Calculated properties

Formula & Space group & System & Functional & Remark & Result & expt. \\
\hline
MnP-type nickel germanide & - & - & GGA-PBE & - & cell length a 5.390 Å; lattice parameter b 3.483 Å; c-axis length 5.852 Å & a = 5.4, b = 3.45, c = 5.85 Å (powder, X-ray diffraction, on the paper's own axes) \\
pyrite-type CdS2 & Pa-3 & Cl_S, Cl doping level: 12.5% & GGA-PBEsol & - & cell length a 6.327 Å; ⟨d_NN⟩ at the dopant site 2.666 Å; relative change in volume per atom 1.905 % & - \\
Bi2 In1 Sb1 Te6 & Pm & - & PBE+D3(BJ) & - & cell length a 7.474 Å; lattice parameter b 4.337 Å; c-axis length 10.24 Å; ρ 7.308 g/cm3; mean nearest-neighbor separation 3.014 Å; conventional unit cell angle β 103.5 degrees & - \\
zinc-blende indium antimonide & F-43m & - & r²SCAN & - & cell length a 6.560 Å & a = 6.479 Å (298 K) \\
ordered PbS0.25Se0.25Te0.5 & R3m & - & LDA & - & cell length a 4.362 Å; c-axis length 42.66 Å & - \\
ZrWGa6 & C2/m & Ge substituting for Ga (next to 8 Ga, 3 W and 1 Zr), 8.33% Ge & GGA-PBE & - & cell length a 9.557 Å; lattice parameter b 3.944 Å; c-axis length 7.652 Å; average distance from the dopant site to its 12 nearest neighbors 2.856 Å; relative change in volume per atom 0.728 % & - \\
O4 V1 W1 & P-6m2 & F_O (next to 3 W), substitution level 1/16 & PBE+D3(BJ) & - & cell length a 2.788 Å; c-axis length 9.654 Å; average distance from the dopant site to its 3 nearest neighbors 2.156 Å; relative change in volume per atom -1.589 % & - \\
Mo1 Ru1 Ta1 W1 & F-43m & Au_Ru, substitution level 1/8 & GGA-PBEsol & - & cell length a 6.286 Å; average distance from the dopant site to its 8 nearest neighbors 2.779 Å; relative change in volume per atom 0.809 % & - \\
Cs1 Mn2 P2 & I4/mmm & - & GGA-PBE & - & cell length a 3.817 Å; c-axis length 14.80 Å & a = 4.074, c = 14.12 Å (10 K, X-ray powder diffraction) \\
Co2 Ir1 & P-3m1 & - & GGA-PBEsol & not the ground state & cell length a 2.596 Å; c-axis length 6.135 Å & - \\
Ge3SiO8 & C2 & Al substituting for Ge (site 2 of 2), 1 in 6 & r²SCAN & - & cell length a 7.139 Å; lattice parameter b 7.133 Å; c-axis length 6.995 Å; average distance from the dopant site to its 4 nearest neighbors 1.744 Å; relative change in volume per atom 2.156 % & - \\
Ag1 Li1 & R-3m & - & GGA-PBE & - & cell length a 2.943 Å; c-axis length 13.30 Å; ρ 5.731 g/cm3; mean nearest-neighbor separation 2.794 Å; shortest nearest-neighbor distance 2.794 Å & Ag1 Li1 (CsCl type, Pm-3m): density 5.99 g/cm³ \\
CoNiSi4 & R-3m & Ir substituting for Ni, 1 in 4 & GGA-PBEsol & - & cell length a 3.799 Å; c-axis length 18.66 Å; average distance from the dopant site to its 8 nearest neighbors 2.416 Å; relative change in volume per atom 2.427 % & - \\
ZrSnS2Se2 & P3m1 & Sb substituting for Sn, 1 in 4 & r2SCAN+D3(BJ) & - & cell length a 3.739 Å; c-axis length 12.11 Å; average distance from the dopant site to its 6 nearest neighbors 2.691 Å; relative change in volume per atom 0.492 % & - \\
Ge3 Si2 Sn1 & P3m1 & B_Si (site 1 of 2), B doping level: 25% & LDA & - & cell length a 3.891 Å; c-axis length 9.833 Å; average distance from the dopant site to its 4 nearest neighbors 2.222 Å; relative change in volume per atom -6.482 % & - \\
Ga1 Ge2 Sb1 Te5 & P3m1 & In_Ge (site 1 of 2), In doping level: 12.5% & rev-vdW-DF2 & - & cell length a 4.206 Å; c-axis length 16.84 Å; average distance from the dopant site to its 6 nearest neighbors 3.029 Å; relative change in volume per atom 0.932 % & - \\
ZrSiC2 & P63mc & - & GGA-PBEsol & - & cell length a 3.357 Å; c-axis length 10.82 Å; ρ 4.507 g/cm3; mean nearest-neighbor separation 1.951 Å; shortest nearest-neighbor distance 1.856 Å & - \\
2H-AgGaO2 & P63/mmc & N substituting for O, 6.25% N & GGA-PBE & - & cell length a 3.046 Å; c-axis length 12.46 Å; average distance from the dopant site to its 4 nearest neighbors 2.005 Å; relative change in volume per atom 0.016 % & - \\
ordered Sn0.2Si0.3Ge0.5 & Cm & B_Si (site 2 of 3), substitution level 1/9 & GGA-PBE & - & cell length a 7.060 Å; lattice parameter b 4.083 Å; c-axis length 17.01 Å; average distance from the dopant site to its 4 nearest neighbors 2.193 Å; relative change in volume per atom -3.172 % & - \\
AgCl (silver chloride) & R-3m & Cd_Ag, -3% biaxial strain in the (111) plane, 1/16 doping & GGA-PBE & - & cell length a 3.845 Å; c-axis length 10.33 Å; average distance from the dopant site to its 6 nearest neighbors 2.701 Å; relative change in volume per atom 1.867 % & - \\
rutile titanium dioxide & P42/mnm & Ta_Ti, doped with 12.5% tantalum and biaxially strained by -1% in the (001) plane & GGA-PBEsol & - & cell length a 4.548 Å; c-axis length 2.988 Å; average distance from the dopant site to its 6 nearest neighbors 1.971 Å; relative change in volume per atom 1.042 % & - \\
ordered Zr0.5Ti0.5Si2 & F222 & - & GGA-PBE & - & cell length a 4.971 Å; lattice parameter b 8.513 Å; c-axis length 8.791 Å; ρ 4.489 g/cm3; mean nearest-neighbor separation 2.606 Å; shortest nearest-neighbor distance 2.588 Å & - \\
monoclinic Li2ZrO3 & C2/c & - & GGA-PBE & - & cell length a 5.446 Å; lattice parameter b 9.077 Å; c-axis length 5.451 Å; ρ 4.089 g/cm3; mean nearest-neighbor separation 2.083 Å; conventional unit cell angle β 112.6 degrees & a = 5.422, b = 9.022, c = 5.419 Å (neutron powder diffraction, on the paper's own axes), density 4150 kg/m³, or 4.15 g/cm³ (298 K, theoretical density) \\
wurtzite MgTe & P63mc & S substituting for Te, 1 in 18 & GGA-PBEsol & - & cell length a 4.531 Å; c-axis length 7.355 Å; average distance from the dopant site to its 4 nearest neighbors 2.504 Å; relative change in volume per atom -2.168 % & - \\